crystal & symmetry & system & method & remark & mean atomic volume [Å3/atom] & experiment \\
\hline
monoclinic Ag$_{3}$Cu$_{3}$Sn$_{2}$ & #6 & - & GGA-PBE & - & 17.2 & - \\
CdIn2SnSb4 & Cm & -0.75% biaxial strain in the (001) plane & GGA-PBEsol & - & 34.2 & - \\
hcp Hf & - & - & LDA & doubtful & 20.9 & volume 22.35 Å³/atom (diffraction) \\
orthorhombic TaSbO$_{5}$ & #63 & - & GGA-PBEsol & - & 18.5 & - \\
Pd2Si & P-62m & -1% biaxial strain in the (0001) plane & r²SCAN & - & 14.0 & unstrained Pd2Si (P-62m): volume 13.94 Å³/atom (diffraction) \\
rhombohedral Lu$_{4}$ScGaAl$_{2}$O$_{12}$ & #146 & uniaxial strain ε = +2.4% along [1$\bar{1}$00] & SevenNet-0 (machine-learned potential) & - & 11.8 & - \\
orthorhombic BiSbO$_{4}$ & #52 & pressure: 5 GPa & PET-MAD-S 1.6 (machine-learned potential) & - & 13.0 & BiSbO4 (C2/c) at ambient pressure: volume 12.86 Å³/atom (293 K, diffraction) \\
21R-SiC & R3m & +0.5% biaxial strain in the (11-20) plane & PET-OMAD-S+D3(BJ) (machine-learned potential) & - & 10.2 & unstrained SiC (P3m1): volume 10.34 Å³/atom (diffraction) \\
Co2AlBi & P21 & -0.5% uniaxial strain along [010] & GGA-PBE & - & 15.1 & - \\
orthorhombic WMoSiN & #25 & uniaxial strain ε = +1% along [010] & GGA-PBE & - & 13.0 & - \\
trigonal LiSrLaHf$_{3}$O$_{9}$ & #156 & - & MACE-MPA-0 (machine-learned potential) & - & 14.1 & - \\
Zr$_{2}$CAl MAX phase & - & - & SevenNet-0 (machine-learned potential) & - & 17.6 & - \\
tetragonal Hf$_{3}$NbO$_{8}$ & #121 & - & r²SCAN & - & 11.0 & - \\
hexagonal Sc$_{2}$H$_{3}$P$_{3}$O$_{9}$ & #176 & (0001) biaxial strain, ε = +1.5% & GGA-PBE & - & 14.9 & unstrained Sc2H3P3O9 (P63/m): volume 13.52 Å³/atom (293 K, diffraction) \\
MgZnSn2O6 & R3 & -0.75% biaxial strain in the (0001) plane & MACE-MPA-0 (machine-learned potential) & - & 11.7 & - \\
Ag6AsPS6 & R3 & - & GGA-PBEsol & - & 20.3 & - \\
SnGe & C2/m & +4.5% biaxial strain in the (010) plane & GGA-PBE & - & 24.0 & - \\
SrGa2Al2 & C2/m & - & GGA-PBEsol & - & 21.4 & - \\
Pb8S3Se5 & P2/m & - & PET-OMAD-S (machine-learned potential) & - & 27.4 & - \\
tetragonal Hf$_{4}$TaC$_{5}$ & #139 & - & LDA & - & 11.7 & - \\
L12 Pt3Sn & Pm-3m & at 7.5 GPa & r²SCAN & - & 15.9 & Pt3Sn (Pm-3m) at ambient pressure: volume 16.00 Å³/atom (diffraction) \\
monoclinic ordered Sn$_{0.5}$Ge$_{0.25}$Si$_{0.25}$ & #6 & uniaxial strain ε = -2% along [001] & MACE-MPA-0 (machine-learned potential) & - & 28.0 & - \\
trigonal CsAlMo$_{2}$O$_{8}$ & #164 & pressure: 1.5 GPa & PET-OMAD-S (machine-learned potential) & - & 17.1 & CsAlMo2O8 (P-3m1) at ambient pressure: volume 17.87 Å³/atom (diffraction) \\
BiNbO4 & Cmmm & at 12 GPa & GGA-PBEsol & - & 13.1 & BiNbO4 (P-1) at ambient pressure: volume 13.55 Å³/atom (diffraction) \\
orthorhombic InI & #63 & pressure: 3 GPa & SevenNet-0 (machine-learned potential) & - & 32.9 & InI (Cmcm) at ambient pressure: volume 37.35 Å³/atom (diffraction) \\
tetragonal HfSiO$_{4}$ & #113 & pressure: 2.5 GPa & PET-MAD-S 1.6 (machine-learned potential) & - & 9.9 & HfSiO4 (I41/amd) at ambient pressure: volume 10.73 Å³/atom (diffraction) \\
hexagonal ZrC & #186 & - & GGA-PBE & - & 15.2 & ZrC (Fm-3m): volume 12.98 Å³/atom (298 K, diffraction) \\
trigonal Sn$_{3}$Ge$_{4}$C & #156 & - & LDA & - & 22.7 & - \\
cubic SnSe$_{2}$ & #227 & - & PET-OMat-S (machine-learned potential) & - & 27.8 & SnSe2 (P-3m1): volume 25.74 Å³/atom (diffraction) \\
hexagonal CdS & #186 & (10$\bar{1}$0) biaxial strain, ε = +0.5% & GGA-PBEsol & - & 24.9 & unstrained CdS (F-43m): volume 24.81 Å³/atom (diffraction) \\
tetragonal WTaO$_{4}$ & #113 & - & GGA-PBEsol & - & 11.4 & - \\
rhombohedral ZrSn$_{3}$S$_{8}$ & #166 & - & PET-OMAD-S+D3(BJ) (machine-learned potential) & - & 21.7 & - \\